Task: estimate the DFT-PBE result for the gallium nitride GaN (R-3m) (remark: without LO-TO splitting).
Answer: highest phonon wavenumber at q = 0 (without LO–TO splitting) 813 cm-1
When GaN (F-43m) is measured, the highest zone-centre phonon is 552 cm⁻¹.